{"formula": "BaLaPd2As2", "sg": "P-3m1", "case": "neutral Pd vacancy, 24-atom cell", "xc": "MS-B86bl", "electronic DOS in a window of about ±0.4 eV centered on the Fermi energy [states/eV per atom]": 0.336}
{"formula": "trigonal K3Cl2I", "sg": "P-3m1", "case": "(11-20) surface plane, film thickness 6.9 Å", "xc": "DFT-r2SCAN", "E_surf [J/m^2]": 0.25}
{"formula": "AsS", "sg": "C2/m", "case": "neutral F interstitial, 36-atom cell", "xc": "rVV10", "displacement d_max of the most displaced host atom [angstrom]": 0.540}
{"formula": "Cu3AsS4", "sg": "P-43m", "xc": "MS-PBEl", "remark": "doubtful: the average over energy may be far from the value at the Fermi level itself, and can even change the other way", "electronic DOS in a window of about ±0.4 eV centered on the Fermi energy [states/eV per atom]": 0.347}
{"formula": "rhombohedral Ti3WZrC5", "sg": "R3m", "case": "Nb_Zr center, 1/4 substitution", "xc": "DFT-PBEsol", "remark": "doubtful: the cell isn't fully relaxed", "electronic DOS in a window of about ±0.4 eV centered on the Fermi energy [states/eV per atom]": 0.284}
{"formula": "tetragonal Cd5Se4Te", "sg": "I-4", "case": "(100) surface plane, film thickness 4.9 Å", "xc": "DFT-HSE06", "calculated energy gap [eV]": 2.28, "measured": "CdSe0.8Te0.2 (alloy, P63mc): band gap 1.56 eV (film, optical absorption)"}
{"formula": "monoclinic Pb2Cd2RbCs3", "sg": "Pm", "xc": "DFT-r2SCAN", "atomic volume [Å3/atom]": 46.8}
{"formula": "Cd4ZnSeTe4", "sg": "R3m", "case": "(11-20) surface, 8.9 Å film", "xc": "DFT (LDA)", "remark": "doubtful: it includes the strain energy of another functional's geometry", "E_surf [J/m^2]": 0.37}
{"formula": "Ba2MgS2I2", "sg": "I4/mmm", "case": "(100) surface, 12.4 Å film", "xc": "DFT-HSE06", "mean nearest-neighbor separation [angstrom]": 2.902, "vertical distance between the film's topmost and bottommost nuclei [angstrom]": 10.27, "minimum interatomic distance [angstrom]": 2.425}
{"formula": "trigonal AlFeF6", "sg": "P-31c", "case": "neutral Va_Fe center, 48-atom supercell", "xc": "DD-RSH-CAM", "remark": "doubtful", "calculated max. energy gap near EF [eV]": 5.401}
{"formula": "cubic CoU", "sg": "I2_13", "case": "(110) surface plane, film thickness 4.4 Å", "xc": "SOGGA", "highest spin magnetic moment among all atomic sites [μ_B]": 1.136}
{"formula": "tetragonal Ag2BaGe2", "sg": "I4/mmm", "case": "(100) surface plane, film thickness 9.1 Å", "xc": "DFT-PBEsol", "work function [eV]": 3.74}
{"formula": "Mg3Y3CuGe2", "sg": "P-62m", "case": "neutral Cu-on-Y antisite, 27-atom cell, from the pure elements", "xc": "DFT-r2SCAN", "defect formation energy [eV]": 2.93}
{"formula": "triclinic VS2N3Cl2", "sg": "P-1", "case": "P_N center (next to 1 S and 1 V), P doping level: 16.7%", "xc": "r2SCAN+D3(BJ)", "total spin magnetic moment of the cell [μ_B]": 2}
{"formula": "rhombohedral Al2Bi2SrO7", "sg": "R32", "case": "neutral Va_Bi center, 48-atom supercell", "xc": "SOGGA", "remark": "doubtful", "calculated max. energy gap near EF [eV]": 2.816}
{"formula": "YNb2B6", "case": "(10-10) film, about 14 Å thick ({11-20} on the underlying hexagonal axes), with V for the outermost Nb", "xc": "HISS", "electronic DOS in a window of about ±0.2 eV centered on the Fermi energy [states/eV per atom]": 0.178}
{"formula": "Zr2V3Pt", "sg": "P63/mmc", "xc": "DFT-PBEsol", "electronic DOS in a window of about ±0.4 eV centered on the Fermi energy [states/eV per atom]": 1.010}
{"formula": "tetragonal AgRhMg6", "sg": "I4/mmm", "xc": "DFT-PBEsol", "ΔHf [eV atom⁻¹]": -0.19}
{"formula": "MgV2O6", "sg": "C2/m", "case": "neutral Mg vacancy, 54-atom cell", "xc": "DFT (LDA)", "calculated max. energy gap near EF [eV]": 2.493, "calculated E_LUMO − E_HOMO [eV]": 0.000}
{"formula": "hexagonal Al3Cu2Y", "sg": "P6/mmm", "case": "Hg_Al center, 1/18 substitution", "xc": "DFT (LDA)", "electronic DOS in a window of about ±0.4 eV centered on the Fermi energy [states/eV per atom]": 0.271}
{"formula": "CrIr2Rh", "sg": "I-4m2", "case": "(100) surface, 5.6 Å film", "xc": "DFT-r2SCAN", "calculated energy gap [eV]": 0.00}
{"formula": "monoclinic Zn8PdCa3", "sg": "C2/m", "xc": "r2SCAN+D3(BJ)-ATM", "atomic volume [Å3/atom]": 17.8}
{"formula": "tetragonal Zn4Pd4Ba3", "sg": "I-42m", "xc": "DFT-PBEsol", "electronic DOS in a window of about ±0.4 eV centered on the Fermi energy [states/eV per atom]": 0.551}
{"formula": "La3MnInS7", "sg": "P63", "xc": "DFT-r2SCAN", "remark": "not the ground state", "elastic tensor component C33 [GPa]": 68.54, "elastic tensor component C44 [GPa]": 30.60, "highest spin magnetic moment among all atomic sites [μ_B]": 4.410, "ν_VRH": 0.278, "longitudinal wave velocity of the polycrystalline aggregate [km/s]": 4.422, "S-wave velocity of the polycrystalline material [km/s]": 2.454}
{"formula": "MgScS2", "sg": "R-3m", "case": "(11-20) surface, 9.0 Å film", "xc": "WC", "work function [eV]": 2.83}
{"formula": "trigonal MoTi2Ba3O9", "sg": "P-3m1", "case": "neutral Va_O center (next to 1 Mo and 1 Ti), 30-atom supercell", "xc": "mBEEF", "electronic DOS in a window of about ±0.4 eV centered on the Fermi energy [states/eV per atom]": 0.345}
{"formula": "tetragonal RhIrBaB2", "sg": "I-4m2", "case": "(100) surface plane, film thickness 3.9 Å", "xc": "DFT (LDA)", "calculated energy gap [eV]": 0.00}
{"formula": "triclinic Hg3ZnBa8As2P6", "sg": "P1", "xc": "SevenNet-0 (machine-learned potential)", "remark": "doubtful: it relaxed to a cell whose proportions differ from the given one's by over 8%", "ΔHf [eV atom⁻¹]": -0.88}
{"formula": "4Hb-TaSe2", "case": "Au_Ta center (site 1 of 2), Au doping level: 6.25%", "xc": "r2SCAN+rVV10", "remark": "doubtful: the cells may differ in a second way, such as a distortion that only some of them made, so their differences needn't come from the stated change", "electronic DOS in a window of about ±0.4 eV centered on the Fermi energy [states/eV per atom]": 0.512}
{"formula": "monoclinic Ga6S6Te2Se", "sg": "C2/m", "xc": "HSE06+D3(BJ)", "remark": "doubtful: it includes the strain energy of another functional's geometry", "E_mix (ref. Ga2S2Te and Ga2S2Se, both R-3m) [meV per atom]": 13.87}
{"formula": "pyrite-type PbO2", "case": "Ge_Pb center, 1/16 substitution", "xc": "DFT-HSE06", "calculated E_LUMO − E_HOMO [eV]": 0.000}
{"formula": "monoclinic CdAg2SiS3Te", "sg": "Cm", "xc": "TM", "remark": "doubtful: it includes the strain energy of another functional's geometry", "ΔHf [eV atom⁻¹]": -0.32}